Computed values

Within r2SCAN meta-GGA, a 2D form of Ca2FeO3Cl is found to have a total magnetic moment per atom of 0.7 μ_B/atom.
Within GFN1-xTB (tight binding), WMoS2Se2 (P-6m2) (+0.5% biaxial strain in the (0001) plane) is found to have an energy difference ΔE with respect to the unstrained lattice of 0.540 meV/atom and a mean in-plane normal stress in the tension-positive convention of 0.981 GPa.
Within SCAN, manganese monotelluride (P6_3/mmc) (at 1 GPa) (remark: doubtful) is found to have a DOS near EF (about ±0.2 eV) of 0.062 states/eV per atom.
Within MACE-MPA-0 (machine-learned potential), ordered Cd0.5Zn0.5Se (I-42d) is found to have a B0 of 47 GPa.
ordered In0.5Al1.5O3 (R32) (+2% biaxial strain in the (0001) plane, other dimensions held) was studied in PBE+D3, where its calculated smallest direct gap equals 3.471 eV.
scandium oxysulphide (I4/mmm) was studied in DFT (PBE), where its volume equals 14 Å³ per atom. Measurements on Sc2O2S (P63/mmc) find a volume of 13.43 Å³/atom (diffraction).
α-PbO2-type magnesium difluoride was studied in DFT (PBE) (remark: without LO-TO splitting), where its highest phonon wavenumber at q = 0 (without LO–TO splitting) equals 502 1/cm. Measurements on MgF2 (rutile, P42/mnm) find a highest zone-centre phonon of 511.2 cm⁻¹ (single crystal, 300 K, Raman spectroscopy).
Within r2SCAN+rVV10, argutite (germanium(IV) oxide) (at 2.5 GPa) is found to have a volume of 9 Å³ per atom. Measurements on GeO2 (P42/mnm) at ambient pressure find a volume of 9.23 Å³/atom (diffraction).